{"compound": "SnPt2S6", "space_group": "P-31m, No. 162", "method": "SevenNet-l3i5+D3(BJ) (machine-learned potential)", "V/N [A^3/atom]": 19.7}
{"compound": "TaSi", "space_group": "Cmmm, No. 65", "method": "DFT (r2SCAN)", "bulk modulus [GPa]": 188}
{"compound": "B2 TiAu", "space_group": "Pm-3m", "method": "AM05", "V/N [A^3/atom]": 16.6, "observed": "volume = 17.23 Å³/atom (diffraction)"}
{"compound": "MnCoFe4O8", "space_group": "F-43m, No. 216", "method": "DFT (r2SCAN)", "net magnetic moment μ [μB/atom]": 0.86, "observed": "Co0.5Mn0.5Fe2O4 (Fd-3m): saturation moment per atom = 0.53 μB (nanostructure, 4.2 K, VSM to 12 T)"}
{"compound": "Ta3V7Ge6", "space_group": "P-62m, No. 189", "method": "DFT-PBE", "remark": "doubtful: it includes the strain energy of another functional's geometry", "formation energy per atom [eV atom⁻¹]": -0.35}
{"compound": "Ni3Ga", "space_group": "Pm-3m, No. 221", "method": "DFT (r2SCAN)", "remark": "without LO-TO splitting", "highest Γ-point phonon frequency [cm-1]": 288}
{"compound": "PdAu", "space_group": "R-3m, No. 166", "system": "-0.5% biaxial strain in the (0001) plane", "method": "PW91", "DOS near EF (about ±0.2 eV) [states/eV per atom]": 0.614, "mean Fermi speed [10⁵ m/s]": 5.405}
{"compound": "ordered Hf0.5Ti0.5Si", "space_group": "Pmc2_1, No. 26", "system": "+0.75% biaxial strain in the (001) plane", "method": "CHGNet 0.3.0 (machine-learned potential)", "strain energy [meV atom⁻¹]": 0.753, "average in-plane stress (σxx + σyy)/2 (tensile > 0) [GPa]": 0.905}